First-principles data

hybrid DFT (HSE06) predicts that Gd3YSc4O12 (space group Pm) has a computed band gap of 6.2 eV.
DFT (LDA) gives a (110) slab of cubic MgYPt₂ (space group Fm-3m) (7.0 Å film) (remark: doubtful: it includes the strain energy of another functional's geometry) a surface energy of 1.4 J/m2.
DFT (r2SCAN) predicts that tetragonal WPd₂Ag (space group P4/mmm) has a density of states within about 0.2 eV of the Fermi level of 0.458 states/eV per atom and a mean Fermi velocity of 5.839 10⁵ m/s.
hybrid DFT (HSE06) predicts that an Ir-for-Pd substitution in trigonal ZrPd₂O₆ (space group P-31m) (1 in 6) (remark: doubtful) has a computed widest gap near the Fermi level of 1.121 eV.
optB88-vdW predicts that a (110) slab of tetragonal Au₄Ag₃Al (space group P4/mmm) (6.3 Å film) (remark: doubtful) has a density of states within about 0.2 eV of the Fermi level of 0.315 states/eV per atom.
DFT (r2SCAN) gives cubic V (space group Im-3m) a volume of 13 Å³/atom. Experimentally, it has a volume of 13.88 Å³/atom (diffraction).
r2SCAN+SOC predicts that a (11-20) slab of rhombohedral Ti₂GaC (space group R3m) (9.1 Å film) has a work function of 2.9 eV.
DFT-PBEsol gives a (10-10) slab of hexagonal Zr₂VFe₃ (space group P6₃/mmc) (4.3 Å film) (remark: doubtful) a net moment of 0.7 μB/atom.
PBEsol+SOC gives N substituting for O in K2LaO6I (space group Fm-3m) (4.17% N) a net spin moment of the cell of 0.998 μB, a largest spin moment on one atom of 0.475 μB and a largest orbital moment on one atom, in size of 0.102 μB.
DFT (r2SCAN) predicts that Y2RhZn6 (space group P-3m1) has a lattice constant a of 5.617 Å, a lattice constant c of 5.725 Å, a density of 7.145 g/cm³, a mean distance to the nearest neighbour of 2.660 Å and a shortest distance between two atoms of 2.563 Å.
DFT-PBEsol predicts that a Ca-for-In substitution in inverse perovskite Ti₃InN (1 in 8) has a substitution energy of 2.8 eV.
PET-MAD-S 1.6 (machine-learned potential) gives Sn5As4P (space group I4/mmm) a volume of 23 Å³/atom.